In experiments on ZrFe2 (Fd-3m), the net moment is 1.15 μB/atom (at 4.2 K, from the saturation magnetisation, on a single crystal). With GGA-PBEsol, we obtain for MgCu2-type ZrFe2 (-0.5% biaxial strain in the (001) plane) a net spin moment of 0.96 μ_B/atom. With HSE, we obtain for Cu2MnGeS4 (I-42m) (+1% biaxial strain in the (001) plane) a net spin moment of 0.62 μ_B/atom. With HSE, we obtain for PtNi7 (P-6m2) (-1.2% biaxial strain in the (0001) plane) (remark: doubtful: the cells may be in different spin or electronic states, so their differences needn't come from the stated change) a net spin moment of 0.80 μ_B/atom. Calculations on Co5Pd2Ni5 (C2/m) (-3% biaxial strain in the (010) plane) with r²SCAN yield a net spin moment of 1.14 μ_B/atom. With r2SCAN-L, we obtain for orthorhombic VS2 (Fmm2) a net spin moment of 0.31 μ_B/atom. Calculations on UFeAs2 (P4/nmm) (+1% uniaxial strain along [100]) with GGA-PBEsol yield a net spin moment of 0.09 μ_B/atom. Calculations on orthorhombic Co2PtPd (Pmmm) (on the lattice of Co2PtCu) with HSE yield a net spin moment of 1.20 μ_B/atom. Calculations on orthorhombic Re3Fe3Ga2 (Pmmm) with r²SCAN yield a net spin moment of 0.97 μ_B/atom. Calculations on tetragonal ZnRhCo2C (P4/mmm) with PBEsol+SOC yield a net spin moment of 0.20 μ_B/atom. Calculations on tetragonal Co2PdNi4 (I4mm) with GGA-PBEsol yield a net spin moment of 0.90 μ_B/atom. With LDA (VWN), we obtain for zinc blende VS a net spin moment of 1.10 μ_B/atom. Calculations on Li2MnSiSe4 (I-42m) with GGA-PBEsol yield a net spin moment of 0.62 μ_B/atom. With GGA-PBEsol, we obtain for monoclinic Co10CuRu (Cm) a net spin moment of 1.25 μ_B/atom. Calculations on orthorhombic W2VSnS8 (Imm2) (-2.25% biaxial strain in the (010) plane, other dimensions held) with rVV10 yield a net spin moment of 0.10 μ_B/atom. With GGA-PBEsol, we obtain for trigonal RbMgCrCl6 (P312) (spins alternating (0001) planes) a net spin moment of 0.00 μ_B/atom. With PBEsol+SOC, we obtain for rhombohedral Fe2Co2Al (R-3m) a net spin moment of 1.48 μ_B/atom. Calculations on C6H14CuN4O12 (P-1) with r2SCAN+D3(BJ) yield a net spin moment of 0.03 μ_B/atom. With GAM, we obtain for rhombohedral BaVH6 (R-3) (remark: doubtful) a net spin moment of 0.13 μ_B/atom. With mBEEF, we obtain for cubic TiMnRuAl (F-43m) (spins parallel) a net spin moment of 0.54 μ_B/atom. As measured, unstrained CoPt (P4/mmm) has a net moment of 1.2 μB/atom. With HSE, we obtain for L10 CoPt (P4/mmm) (-0.5% uniaxial strain along [001]) a net spin moment of 1.25 μ_B/atom. With MVS, we obtain for Mn2AlB2 MAB phase (+2% uniaxial strain along [001]) a net spin moment of 0.91 μ_B/atom. Calculations on trigonal Rb2RuF6 (P-3m1) with mBEEF yield a net spin moment of 0.22 μ_B/atom. With LDA, we obtain for Ti2FeAuCo2Al2 (P-4m2) (remark: not the ground state) a net spin moment of 0.08 μ_B/atom. Calculations on tetragonal MnFeNi4Ga2 (P4/mmm) (+3% uniaxial strain along [001], other dimensions held) with HSE (remark: doubtful: it relaxed to a cell whose proportions differ from the given one's by over 8%) yield a net spin moment of 1.20 μ_B/atom. Calculations on tetragonal Rh5Fe (P4/mmm) with HSE03 yield a net spin moment of 0.00 μ_B/atom. Calculations on tetragonal TmMn2Sn2 (I4/mmm) (on the lattice of TmMn2Ge2) with HSE yield a net spin moment of 1.95 μ_B/atom. Calculations on hexagonal Ni2Mo3O8 (P6_3mc) (+2% uniaxial strain along [0001]) with GGA-PBEsol (remark: doubtful: a label or description may not fit the structure that was computed) yield a net spin moment of 0.30 μ_B/atom. With HSEsol, we obtain for FeNi5 (P4/mmm) a net spin moment of 1.11 μ_B/atom. With PBEsol+SOC, we obtain for tetragonal USbAs (P4/nmm) (remark: doubtful) a net spin moment of 0.34 μ_B/atom. With GGA-PBEsol, we obtain for cubic TiFeNiGa (F-43m) (remark: not the ground state; doubtful) a net spin moment of 0.19 μ_B/atom. With PBEsol+U, we obtain for ZrCrSb (Pnma) (+0.8% uniaxial strain along [010]) a net spin moment of 0.00 μ_B/atom. With r²SCAN, we obtain for tetragonal SnV4CGe4 (I-4m2) a net spin moment of 0.55 μ_B/atom.